Calculated properties

Q: What does r2SCAN give for zinc silicon diarsenide [No. 160] (at a pressure of 6 GPa)?
A: The mean density of states in a window of roughly ±0.2 eV centred on E$_{F}$ is 0.100 states/eV per atom.

Task: estimate the r2SCAN result for InAl2P3 [P3m1] (at 3 GPa).
Answer: relative volume change -3.332 %

Q: What does PBEsol give for ZrAuIn [No. 194] (remark: without LO-TO splitting)?
A: The highest optical phonon frequency at Γ is 178 cm^-1.

In the lab, unstrained CaMg2Bi2 (P-3m1) shows a volume of 29.76 Å³/atom (diffraction).
Task: estimate the PET-OMAD-S (machine-learned potential) result for CaMg$_{2}$Bi$_{2}$ [No. 164] (biaxially strained by -0.75% in the (0001) plane).
Answer: volume 29.2 Å^3/atom

Task: estimate the HISS+SOC result for Na$_{2}$LiInI$_{4}$ [No. 139].
Answer: calculated band gap 2.15 eV

Q: What does PET-OMat-S (machine-learned potential) give for B$_{2}$NP [No. 31] ([010] axis strained uniaxially by -1.5%)?
A: The average κ$_{L}$ at room temperature is 64.40 W/(m K) and the isotopically pure lattice thermal conductivity κ$_{pure}$ at room temperature, averaged over x, y and z is 67.95 W/(m K).

Task: estimate the Stillinger-Weber (force field) result for ZnHg$_{4}$Se$_{2}$Te$_{3}$ [No. 119].
Answer: bulk elastic modulus 47 GPa

Q: What does HSE06 give for Pb$_{3}$ZnSe$_{4}$ [No. 121] (at the lattice parameters of Hg$_{3}$ZnSe$_{4}$)?
A: The calculated lowest direct bandgap is 0.348 eV.

In experiments on unstrained InSe (P63/mmc), the band gap is 1.34 eV (single crystal, 17 K, optical absorption edge).
Q: What does RS-DDH give for beta-indium(II) selenide ([11-20] axis strained uniaxially by -1%)?
A: The calculated lowest direct bandgap is 1.347 eV.

Task: estimate the B1WC result for lead aluminate [No. 182].
Answer: calculated band gap 4.39 eV

Task: estimate the PBEsol+DMFT result for Na$_{2}$NiZnO$_{4}$ [No. 10].
Answer: long-time d-shell moment in the paramagnet (maximum over sites) 0.301 Bohr magnetons, maximum instantaneous local moment of a d shell 1.220 Bohr magnetons and effective mass enhancement 1.245

Q: What does PBEsol give for Au3Rb2KCs3I3 [Cm]?
A: The heat of formation is -0.86 eV per atom.

In the lab, unstrained Ba(La0.5Ta0.5)O3 (alloy) shows a static permittivity of 37 (ceramic, microwave frequency).
Task: estimate the PBEsol result for Ba2LaTaO6 [C2/m] (-1% biaxial strain in the (001) plane).
Answer: static dielectric constant 36.4

Q: What does HSE12 give for LiCuSc2S4 [I-42m] (remark: without LO-TO splitting)?
A: The highest optical phonon frequency at Γ is 351 cm^-1.

Task: estimate the BLYP result for Cs2AgRhF6 [Fm-3m] (remark: doubtful).
Answer: hole conductivity effective mass (directional harmonic mean) 7.643 m_e

Q: What does r2SCAN give for Ir$_{4}$Mg$_{4}$AlB [No. 12] (remark: without LO-TO splitting)?
A: The highest optical phonon frequency at Γ is 708 cm^-1.

Q: What does SevenNet-l3i5 (machine-learned potential) give for Sc2InAlN4 [P3m1]?
A: The bulk elastic modulus is 140 GPa.

Task: estimate the EAM (force field) result for γ-TiCu [P4/nmm] (+2.4% biaxial strain in the (100) plane).
Answer: energy relative to the unstrained structure 2.841 meV/atom and direction-averaged in-plane stress σ$_{ip}$ (positive for tension) 1.450 GPa

Task: estimate the HSE06 result for LaPt$_{2}$Cd$_{2}$ [No. 139] (at the lattice parameters of LaPt$_{2}$Sn$_{2}$).
Answer: mean density of states in a window of roughly ±0.2 eV centred on E$_{F}$ 0.506 states/eV per atom

Q: What does Stillinger-Weber (force field) give for Zn$_{5}$STe$_{4}$ [No. 160] (under +2.25% shear between [11-20] and [0001]) (remark: without LO-TO splitting)?
A: The highest optical phonon frequency at Γ is 400 cm^-1.

Task: estimate the PBEsol result for Ge5SnS5Te [P3m1].
Answer: ρ 4.795 g/cm³, average nearest-neighbor distance ⟨d$_{NN}$⟩ 2.565 Å, lattice constant a 3.589 Å, lattice constant c 23.89 Å and d$_{avg}$ (Ge site to first-shell neighbours) 2.794 Å

Task: estimate the PET-MAD-S 1.6 (machine-learned potential) result for MgSc2B6 [P6/mmm].
Answer: volume 9.9 Å^3/atom

Task: estimate the HSE06 result for AlB$_{4}$N$_{5}$ [No. 119] (at a pressure of 5 GPa).
Answer: calculated band gap 4.65 eV

Q: What does SevenNet-0 (machine-learned potential) give for CdHgZn$_{2}$Te$_{4}$ [No. 160]?
A: The volume is 32.9 Å^3/atom.